{"compound": "NaGaAs", "space_group": "C2/m", "method": "PET-MAD-S 1.6 (machine-learned potential)", "volume [Å³ per atom]": 22}
{"compound": "MnAl2Ge", "space_group": "P6_3/mmc", "system": "with the lattice vectors of MnAl2Si", "method": "r²SCAN", "electronic DOS in a window of about ±0.2 eV centered on the Fermi energy [states/eV per atom]": 0.389}
{"compound": "Ti5Te4", "space_group": "I4/m", "system": "P = 1 GPa", "method": "GGA-PBEsol", "volume [Å³ per atom]": 20, "experiment": "Ti5Te4 (I4/m) at ambient pressure: volume 21.65 Å³/atom (diffraction)"}
{"compound": "Mo3Fe", "space_group": "Pm-3n", "method": "PET-OMat-S (machine-learned potential)", "formation energy per atom [eV atom⁻¹]": 0.1}